Simulation summary

B3 BeTe, +2.25% shear, axes [110] and [001] | r²SCAN (remark: without LO-TO splitting) | top optical phonon 463 cm⁻¹ [experiment: BeTe (F-43m): highest zone-centre phonon 461 cm⁻¹ (film, Raman scattering)]
orthorhombic Bi1 Cl1 Se1 (Pmmn) | rVV10 (remark: without LO-TO splitting) | top optical phonon 203 cm⁻¹
tetragonal Hg1 K2 Se4 Sn1 (I-42m), (001) in-plane biaxial strain of +3% | PET-MAD-S 1.6 (machine-learned potential) (remark: without LO-TO splitting) | top optical phonon 231 cm⁻¹
hexagonal Al3 Co1 Ge2 Sc3 (P-62m) | HSE06 (remark: without LO-TO splitting) | top optical phonon 387 cm⁻¹